DFT results

Within MACE-MPA-0 (machine-learned potential), cubic CdTiO3 is found to have a volume of 11.8 Å^3/atom. In the lab, CdTiO3 (Pm-3m) shows a volume of 10.55 Å³/atom (diffraction).

W3NbS6Te2 (space group Imm2) was studied in HSE06+D3(BJ), where its D(E) averaged from about 0.4 eV below to about 0.4 eV above EF equals 0.220 states/eV per atom.

Within DFT (PBEsol), Mn2PtPdNi2 (space group P4/mmm) is found to have a volume of 12.9 Å^3/atom.

Eu2H3Cl (space group P-3m1) (biaxially strained by +2.4% in the (0001) plane) was studied in DFT (PBEsol), where its largest local magnetic moment (spin contribution) equals 6.666 μB, its total energy per atom referenced to zero strain equals 5.761 meV atom⁻¹ and its avg. in-plane stress (+ = tension) equals 2.517 GPa.

AgIn2Br7 (space group R-3m) was studied in DFT (r2SCAN), where its volume equals 29.5 Å^3/atom.

Within HSE06+D3, C13H10N4Se5 (space group C2) (remark: doubtful: the cells may differ in a second way, such as a distortion that only some of them made, so their differences needn't come from the stated change) is found to have a calculated energy gap of 1.50 eV.

Within hybrid DFT (HSE06), YUO4 (space group P4/mmm) is found to have a total magnetic moment per atom of 0.17 Bohr magnetons per atom.

MnFeCoNi5 (space group Amm2) was studied in MACE-MPA-0 (machine-learned potential), where its K0 equals 192 GPa.

Within DFT (PBEsol), Ge6Si5C5 (space group Cm) is found to have a formation energy from the elements of 0.47 eV atom⁻¹.

Pd2Ni2GeTa (space group P4mm) was studied in DFT (PBEsol), where its calculated energy gap equals 0.00 eV.

Within DFT (r2SCAN), TiCoSi (space group Pnma) is found to have a D(E) averaged from about 0.4 eV below to about 0.4 eV above EF of 0.710 states/eV per atom.

Within DFT (PBEsol), MnAuNiAl (space group Pmmm) (remark: not the ground state) is found to have a formation energy from the elements of -0.24 eV atom⁻¹.

palmierite-type Ba3Nb2O8 was studied in TASK, where its orientationally averaged effective hole mass (harmonic average) equals 1.647 m_0.

Within DFT (PBEsol), ScAgSe2 (space group C2/m) (remark: doubtful) is found to have a static relative permittivity of 19.5.

Hf5Te4 (space group I4/m) was studied in r²SCAN+SOC (remark: doubtful: it includes the strain energy of another functional's geometry), where its formation energy from the elements equals -0.71 eV atom⁻¹.

Within MACE-MPA-0 (machine-learned potential), Nb3Co2NiSi3 (space group P3m1) is found to have a K0 of 154 GPa.

Within r²SCAN+rVV10, MnPtZn2 (space group I4/mmm) (P = 3 GPa) is found to have a total magnetic moment per atom of 0.95 Bohr magnetons per atom.

K5VO5 (space group C2/c) was studied in PBE+U, where its total magnetic moment per atom equals 0.00 Bohr magnetons per atom.

Within DFT (PBEsol), KNaBeGeF6 (space group R3) is found to have a volume of 16.1 Å^3/atom.

Within hybrid DFT (HSE06), Ti2RuNi2Ga5 (space group P4/mmm) is found to have a D(E) averaged from about 0.2 eV below to about 0.2 eV above EF of 0.333 states/eV per atom.

Mg2AuAlTe4 (space group I-42m) was studied in DFT (r2SCAN), where its volume equals 31.8 Å^3/atom.

NOClF4 (space group I4cm) (P = 1 GPa) was studied in AK13 (remark: doubtful), where its me* equals 3.08 m_0.

MoRhCoCu (space group F-43m) was studied in hybrid DFT (HSE06) (remark: not the ground state), where its calculated energy gap equals 0.00 eV.

Fe3Pt2Pd (space group Imma) (ferromagnetic (110) planes stacked antiferromagnetically) was studied in DFT (r2SCAN), where its D(E) averaged from about 0.4 eV below to about 0.4 eV above EF equals 0.849 states/eV per atom, its largest local magnetic moment (spin contribution) equals 3.333 μB and its energy relative to the ferromagnetically initialized state equals 82.29 meV per Fe atom.

Ba2PbS3 (space group P-3m1) was studied in PBEsol+D3(BJ) (remark: doubtful), where its orientationally averaged effective hole mass (harmonic average) equals 0.721 m_0.

La4MoSbSe2 (space group P2/m) was studied in DFT (PBEsol), where its K0 equals 60 GPa.

VPd5 (space group Cmmm) (biaxially strained by -2.4% in the (100) plane) was studied in DFT (r2SCAN), where its distance from V to its farthest first-shell neighbor equals 2.763 Å and its lattice strain perpendicular to the (100) planes equals 3.161 %.

LiNbRhIn (space group F-43m) was studied in DFT (r2SCAN), where its orientationally averaged effective hole mass (harmonic average) equals 0.309 m_0, its isotropic shear modulus μ (Hill approximation) equals 69.93 GPa, its Hill Young's modulus EH equals 181.4 GPa, its C11 equals 212.1 GPa and its C12 equals 117.8 GPa.

Within DFT (PBEsol), Zn3Si2GeP6 (space group C2) is found to have a me* of 0.20 m_0.

Within DFT-LDA, V3Pt5 (space group P4/mmm) is found to have a D(E) averaged from about 0.2 eV below to about 0.2 eV above EF of 0.802 states/eV per atom.

Within SevenNet-l3i5 (machine-learned potential), ordered TiCoCuGa0.5Al0.5 (space group P-4m2) (remark: doubtful: it relaxed to a cell whose proportions differ from the given one's by over 8%; without LO-TO splitting) is found to have a highest optical phonon frequency at Γ of 311 cm-1.

C4H8Cl2N8Zn (space group P21/c) was studied in r²SCAN+rVV10, where its calculated energy gap equals 4.94 eV.